Calculated properties

Experimentally, AsCe6Mg23 (Fm-3m) has a volume of 25.79 Å³/atom (298 K, diffraction). With r²SCAN, we obtain for cubic AsCe₆Mg₂₃ (Fm3̄m, No. 225) a mean atomic volume of 26 Å³ per atom.